Computed values

Compound, Space group, System, observed, Method, Remark, Result
AlLiS2, P3m1, "(11-20) slab, slab thickness = 5.6 Å", -, HSE03, -, EA 3.18 eV
EuTe, Fm-3m, "(001) slab, slab thickness = 15.9 Å", -, DFT-PBEsol, -, specific surface energy 0.41 J/m²
HgPbS2, R3m, "(11-20) slab, slab thickness = 6.1 Å", -, DFT-PBEsol, -, EA 4.06 eV
ordered LuSi2Ta0.5Nb0.5O8, P-4m2, -, -, DFT-PBE, -, enthalpy of mixing ΔH_mix from the I-4m2 end members LuSi2NbO8 and LuSi2TaO8 0.008 meV per atom; directionally averaged hole effective mass (harmonic mean) 2.507 m0
pilsenite (Bi4Te3), R-3m, -, volume = 34.22 Å³/atom (diffraction), DFT-PBEsol, -, volume per atom 33.7 Å^3/atom
K3Sb, P63/mmc, "(0001) surface, 5.3 Å film", "K3Sb (hexagonal, P63/mmc): electron affinity = 1.6 eV (n-type)", DFT (LDA), -, EA 1.97 eV
ordered In0.2Ga0.2Al0.6As, Cm, -, -, HSEsol, -, theoretical VBM–CBM gap 1.75 eV
ordered Ga0.2Al0.8P, Imm2, -, -, PBEsol+D3(BJ), -, theoretical VBM–CBM gap 1.46 eV
MnP-type PdSn, -, "(010) slab, slab thickness = 5.9 Å", "bulk PdSn (B31, Pnma): band gap = 0 eV (a metal, no gap)", DFT-PBE, -, theoretical VBM–CBM gap 0.00 eV
CrB-type CaSi, -, "(001) slab, slab thickness = 7.7 Å", -, DFT-PBE, doubtful: it includes the strain energy of another functional's geometry, specific surface energy 0.80 J/m²
ordered Mg0.5Cd0.5Te, P-4m2, "S substituting for Te, 1 in every 16 substituted", -, DFT-PBE, -, theoretical widest gap in the density of states around EF 1.328 eV; theoretical energy gap between occupied and unoccupied states 1.328 eV
TiW, Cmmm, "(100) slab, slab thickness = 4.7 Å", -, MACE-MPA-0 (machine-learned potential), -, specific surface energy 2.63 J/m²